Simulation summary

InGaAl4As4P2 [Cm], in the InGaAl4Sb4P2 lattice / r²SCAN / mean distance to the nearest neighbour 2.561 Å / mean distance from the As site to its 4 nearest neighbours 2.616 Å
SrCa$_{3}$Au$_{4}$ [P3m1, no. 156] / HSE06 / bulk modulus 27 GPa
V2Sb [I4/mmm] / HSE06 / density of states within about 0.2 eV of the Fermi level 0.654 states/eV per atom / mean Fermi velocity 5.238 10⁵ m/s
In$_{3}$SiN [Cmcm, no. 63] / GGA-PBEsol / density 6.846 g/cm³ / mean distance to the nearest neighbour 2.465 Å / lattice constant a 3.432 Å / lattice constant b 11.99 Å / lattice constant c 9.113 Å / mean distance from the In site to its 2 nearest neighbours 2.389 Å
LiBeP [P6$_{3}$/mmc, no. 194] / MACE-MPA-0 (machine-learned potential) / formation energy -0.5 eV per atom
In$_{2}$CS [I$\bar{4}$2d, no. 122] / SevenNet-l3i5 (machine-learned potential) (remark: without LO-TO splitting) / highest zone-center phonon frequency 626 cm⁻¹
AgInTe$_{2}$ [Pmc2$_{1}$, no. 26] / GW (G0W0 from HSE06) / theoretical band gap 0.7 eV [experiment: AgInTe2 (I-42d): band gap = 0.96 eV]
Co6AgAl2 [Fmmm] / PET-OMat-S (machine-learned potential) / shear modulus (Hill average) 62.12 GPa / Young's modulus (Hill average) 164.6 GPa / Poisson's ratio (Hill average) 0.325 / longitudinal speed of sound in a polycrystal 5.530 km/s / transverse speed of sound in a polycrystal 2.817 km/s / elastic Debye temperature 408.8 K
η-TiNi3 [P63/mmc] / MEAM (force field) / volume 12 Å³ per atom [experiment: volume = 11.67 Å³/atom (diffraction)]
Sc$_{4}$Pd$_{3}$ [R$\bar{3}$m, no. 166] / r²SCAN / density of states within about 0.2 eV of the Fermi level 0.697 states/eV per atom / shear modulus (Hill average) 35.32 GPa / Young's modulus (Hill average) 94.43 GPa / elastic constant C11 141.3 GPa / elastic constant C12 78.62 GPa / elastic constant C13 74.65 GPa
HP1-SiS2 [P21/c], -1.2% uniaxial strain along [001] / vdW-DF-C09 / hole mass (harmonic mean over directions) 1.244 m_e / energy relative to the unstrained cell 0.508 meV/atom / uniaxial stress, positive in tension -0.600 GPa
Fe$_{3}$Co$_{3}$Pd$_{2}$ [P4mm, no. 99] / GGA-PBEsol / net magnetic moment 1.7 μB per atom
Ca$_{2}$ZrS$_{2}$Se$_{2}$ [I4/mmm, no. 139], at 3 GPa / r²SCAN (remark: doubtful: the gap is so narrow that the bands may be crossed or inverted) / theoretical smallest direct gap 0.345 eV
NbMo$_{2}$Se$_{2}$Te$_{4}$ [P3m1, no. 156] / r2SCAN+rVV10 / volume 25 Å³ per atom
CeNF [R-3m], +1.8% shear strain between [1-100] and [0001] / MACE-MPA-0 (machine-learned potential) / energy relative to the unstrained cell 0.980 meV/atom / shear stress 1.193 GPa
PtO2 [Pa-3], +2.4% biaxial strain in the (111) plane, other dimensions held / r²SCAN / mean distance to the nearest neighbour 2.039 Å / shortest distance from O to its first shell of neighbours 2.033 Å / longest distance from O to its first shell of neighbours 2.063 Å